DFT (PBEsol) gives Ti2GeSi3 (space group P2/c) (-1% biaxial strain in the (001) plane) a cell parameter a of 4.766 Å, a b-axis length of 8.194 Å, a lattice parameter c of 4.911 Å, a density ρ of 5.005 g/cm^3, a mean nearest-neighbor separation of 2.541 Å and a distance from titanium to the closest atom in its first coordination shell of 2.548 Å.

DFT (PBE) gives ordered Ta0.5Nb0.5C (space group No. 187) a cell parameter a of 3.108 Å, a lattice parameter c of 5.353 Å, a density ρ of 11.04 g/cm^3 and a mean nearest-neighbor separation of 2.239 Å.

DFT (PBE) predicts that smithsonite (zinc carbonate) has a cell parameter a of 4.709 Å, a lattice parameter c of 15.24 Å, a density ρ of 4.268 g/cm^3, a mean nearest-neighbor separation of 1.465 Å, a distance from zinc to the closest atom in its first coordination shell of 2.141 Å and a longest Zn–X distance (X = first-shell neighbor) of 2.141 Å. In the lab, it shows a = 4.652, c = 15.025 Å (calcite type) and a density of 4.4 g/cm³ (hexagonal, 293 K).

DFT (PBEsol) gives wurtzite magnesium telluride a cell parameter a of 4.562 Å, a lattice parameter c of 7.414 Å, a density ρ of 3.775 g/cm^3, a mean nearest-neighbor separation of 2.788 Å and a d_min(Mg–any atom) of 2.788 Å. In the lab, it shows a = 4.54, c = 7.39 Å (wurtzite, 298 K) and a density of 3.85 g/cm³ (wurtzite).

DFT (PBE) gives ordered In0.5Al0.5Sb (space group No. 160) (-2% strain applied along the [0001] axis) a cell parameter a of 4.561 Å, a lattice parameter c of 21.82 Å, a density ρ of 4.883 g/cm^3, a mean nearest-neighbor separation of 2.722 Å, a distance from antimony to the closest atom in its first coordination shell of 2.663 Å and a longest Sb–X distance (X = first-shell neighbor) of 2.839 Å.

DFT (PBEsol) gives rutile tin dioxide (space group No. 136) (-3% strain applied along the [001] axis) a cell parameter a of 4.827 Å, a lattice parameter c of 3.120 Å, a density ρ of 6.886 g/cm^3, a mean nearest-neighbor separation of 2.050 Å, a distance from oxygen to the closest atom in its first coordination shell of 2.050 Å and a longest O–X distance (X = first-shell neighbor) of 2.083 Å. Measurements on unstrained SnO2 (rutile, P42/mnm) find a = 4.737, c = 3.186 Å (low temperature). Measurements on unstrained SnO2 (tetragonal, P42/mnm) find a density of 6950 kg/m³ (293 K).

PBE+D3(BJ) gives HfPtS4 (space group No. 10) (+1% equibiaxial strain in (100)) a cell parameter a of 5.572 Å, a b-axis length of 3.632 Å, a lattice parameter c of 5.942 Å, a density ρ of 6.935 g/cm^3, a mean nearest-neighbor separation of 2.450 Å and a distance from sulfur to the closest atom in its first coordination shell of 2.424 Å.

DFT (PBE) gives ordered PbSe0.5Te0.5 (space group No. 166) (+0.5% equibiaxial strain in (0001)) a cell parameter a of 4.533 Å, a lattice parameter c of 21.99 Å, a density ρ of 7.908 g/cm^3, a mean nearest-neighbor separation of 3.162 Å, a distance from selenium to the closest atom in its first coordination shell of 3.129 Å and a longest Se–X distance (X = first-shell neighbor) of 3.129 Å.

PBE+D3(BJ) predicts that ordered Sb2S0.5Te2.5 (space group No. 6) (+1.5% strain applied along the [001] axis) has a cell parameter a of 7.260 Å, a b-axis length of 4.189 Å, a lattice parameter c of 10.32 Å, a density ρ of 6.291 g/cm^3, a mean nearest-neighbor separation of 2.913 Å and a distance from tellurium to the closest atom in its first coordination shell of 2.976 Å.

DFT (PBEsol) predicts that ordered CoNiSi0.5Ge1.5 (space group No. 6) (+0.8% equibiaxial strain in (001)) has a cell parameter a of 5.288 Å, a b-axis length of 3.329 Å, a lattice parameter c of 5.780 Å, a density ρ of 7.854 g/cm^3, a mean nearest-neighbor separation of 2.304 Å and a distance from cobalt to the closest atom in its first coordination shell of 2.331 Å.

DFT (PBEsol) predicts that GeYSbS4 (space group I-4m2) (at 2 GPa) has a cell parameter a of 5.373 Å, a lattice parameter c of 10.60 Å, a density ρ of 4.469 g/cm^3, a mean nearest-neighbor separation of 2.652 Å, a distance from germanium to the closest atom in its first coordination shell of 2.606 Å and a longest Ge–X distance (X = first-shell neighbor) of 2.687 Å.

r²SCAN+rVV10 predicts that PbCdS2 (space group No. 8) (under an applied pressure of 1 GPa) has a cell parameter a of 11.64 Å, a b-axis length of 3.899 Å, a lattice parameter c of 4.080 Å, a density ρ of 6.881 g/cm^3, a mean nearest-neighbor separation of 2.675 Å and a distance from lead to the closest atom in its first coordination shell of 2.830 Å.

DFT (PBE) gives ordered LiTa0.5Nb0.5O3 (space group No. 146) a cell parameter a of 5.187 Å, a lattice parameter c of 13.96 Å, a density ρ of 5.878 g/cm^3, a mean nearest-neighbor separation of 1.940 Å, a distance from tantalum to the closest atom in its first coordination shell of 1.913 Å and a longest Ta–X distance (X = first-shell neighbor) of 2.112 Å.

rev-vdW-DF2 gives MoSeTe (space group P-6m2) (+3.6% biaxial strain in the (0001) plane) a cell parameter a of 3.539 Å, a lattice parameter c of 13.30 Å, a density ρ of 6.964 g/cm^3, a mean nearest-neighbor separation of 2.665 Å, a distance from selenium to the closest atom in its first coordination shell of 2.598 Å and a longest Se–X distance (X = first-shell neighbor) of 2.598 Å.

DFT (PBEsol) predicts that ordered AgAlSe0.5S1.5 (space group No. 5) has a cell parameter a of 11.97 Å, a b-axis length of 5.657 Å, a lattice parameter c of 5.736 Å, a density ρ of 4.304 g/cm^3, a mean nearest-neighbor separation of 2.339 Å and a lattice parameter β (conventional cell) of 117.9 °.

DFT (PBEsol) gives Ge2SiN4 (space group No. 9) a cell parameter a of 6.732 Å, a b-axis length of 9.453 Å, a lattice parameter c of 5.790 Å, a density ρ of 5.075 g/cm^3, a mean nearest-neighbor separation of 1.783 Å and a lattice parameter β (conventional cell) of 125.4 °.

DFT (PBEsol) gives GeSi7 (space group R3m) (+0.8% biaxial strain in the (0001) plane) a cell parameter a of 3.892 Å, a lattice parameter c of 37.66 Å, a density ρ of 2.716 g/cm^3, a mean nearest-neighbor separation of 2.359 Å, a distance from silicon to the closest atom in its first coordination shell of 2.347 Å and a longest Si–X distance (X = first-shell neighbor) of 2.402 Å.

DFT (PBE) predicts that a sheet of HfZrTaS6 has a cell parameter a of 3.551 Å, a b-axis length of 18.52 Å, a mean nearest-neighbor separation of 2.509 Å, a vertical height h between the lowest and highest atoms of 3.001 Å, a distance from sulfur to the closest atom in its first coordination shell of 2.469 Å and a longest S–X distance (X = first-shell neighbor) of 2.586 Å.

DFT (PBE) gives ilmenite-type zinc metagermanate a cell parameter a of 5.043 Å, a lattice parameter c of 14.08 Å, a density ρ of 5.974 g/cm^3 and a mean nearest-neighbor separation of 1.925 Å. When it is measured, a = 4.957, c = 13.86 Å (ilmenite type, high-pressure phase).

DFT (PBEsol) gives MnCoSeTe (space group No. 156) (+1% strain applied along the [0001] axis) a cell parameter a of 3.728 Å, a lattice parameter c of 5.630 Å, a density ρ of 7.854 g/cm^3, a mean nearest-neighbor separation of 2.514 Å, a distance from cobalt to the closest atom in its first coordination shell of 2.461 Å and a longest Co–X distance (X = first-shell neighbor) of 2.624 Å.

r2SCAN meta-GGA gives TaNbWC3 (space group No. 156) a cell parameter a of 3.137 Å, a lattice parameter c of 7.691 Å, a density ρ of 12.51 g/cm^3, a mean nearest-neighbor separation of 2.206 Å, a distance from tantalum to the closest atom in its first coordination shell of 2.213 Å and a longest Ta–X distance (X = first-shell neighbor) of 2.232 Å.

DFT (PBEsol) predicts that PbMgFeH6 (space group No. 216) (under an applied pressure of 8 GPa) has a cell parameter a of 6.665 Å, a density ρ of 6.581 g/cm^3, a mean nearest-neighbor separation of 1.756 Å, a distance from hydrogen to the closest atom in its first coordination shell of 1.585 Å, a longest H–X distance (X = first-shell neighbor) of 1.585 Å and a relative volume variation of -9.637 %.

DFT-LDA gives Hf2IrAgSn2 (space group No. 160) (-0.8% strain applied along the [1-100] axis) a cell parameter a of 4.430 Å, a lattice parameter c of 21.79 Å, a density ρ of 11.97 g/cm^3, a mean nearest-neighbor separation of 2.671 Å, a distance from tin to the closest atom in its first coordination shell of 2.683 Å and a longest Sn–X distance (X = first-shell neighbor) of 3.127 Å.

DFT (PBEsol) gives dimanganese arsenide (Mn2As) (space group No. 129) (FM ordering) a cell parameter a of 3.555 Å, a lattice parameter c of 6.250 Å, a density ρ of 7.771 g/cm^3 and a mean nearest-neighbor separation of 2.407 Å. In experiments on Mn2As (Cu2Sb type, P4/nmm), a = 3.769, c = 6.278 Å.

DFT-LDA predicts that monoclinic cobalt monogermanide has a cell parameter a of 11.44 Å, a b-axis length of 3.672 Å, a lattice parameter c of 4.821 Å, a density ρ of 8.753 g/cm^3, a mean nearest-neighbor separation of 2.342 Å and a lattice parameter β (conventional cell) of 99.49 °. Experimentally, it has a = 11.65, b = 3.807, c = 4.945 Å (on the paper's own axes) and a density of 8.24 g/cm³ (Ni3Sn4 type, pycnometric).

PBE+U predicts that Eu10Ru6Zn3Al (space group No. 146) has a cell parameter a of 14.14 Å and a lattice parameter c of 8.732 Å.

PBE+U gives Ba3CoMnO6 (space group No. 167) a cell parameter a of 10.13 Å and a lattice parameter c of 11.05 Å.

DFT (PBE) predicts that PdTeSe (space group No. 12) (-0.75% strain applied along the [010] axis) has a cell parameter a of 12.04 Å, a b-axis length of 3.924 Å, a lattice parameter c of 6.882 Å, a density ρ of 7.623 g/cm^3, a mean nearest-neighbor separation of 2.609 Å and a distance from palladium to the closest atom in its first coordination shell of 2.568 Å.

r2SCAN meta-GGA gives Mo4N3 (space group No. 139) (under an applied pressure of 4 GPa) a cell parameter a of 4.253 Å, a lattice parameter c of 8.413 Å, a density ρ of 9.292 g/cm^3, a mean nearest-neighbor separation of 2.115 Å and an avg. 1NN shell distance (Mo site) of 2.140 Å.

DFT (PBEsol) gives a sheet of InGaS2 a cell parameter a of 3.701 Å, a mean nearest-neighbor separation of 2.433 Å and a vertical height h between the lowest and highest atoms of 4.925 Å.

DFT (PBE) predicts that Hf3ZrCN3 (space group No. 107) has a cell parameter a of 4.582 Å, a lattice parameter c of 9.193 Å, a density ρ of 11.71 g/cm^3 and a mean nearest-neighbor separation of 2.275 Å.

DFT (PBE) predicts that ordered MgSn0.5Si0.5N2 (space group No. 5) has a cell parameter a of 10.14 Å, a b-axis length of 4.743 Å, a lattice parameter c of 9.368 Å, a density ρ of 4.189 g/cm^3, a mean nearest-neighbor separation of 1.907 Å and a lattice parameter β (conventional cell) of 117.8 °.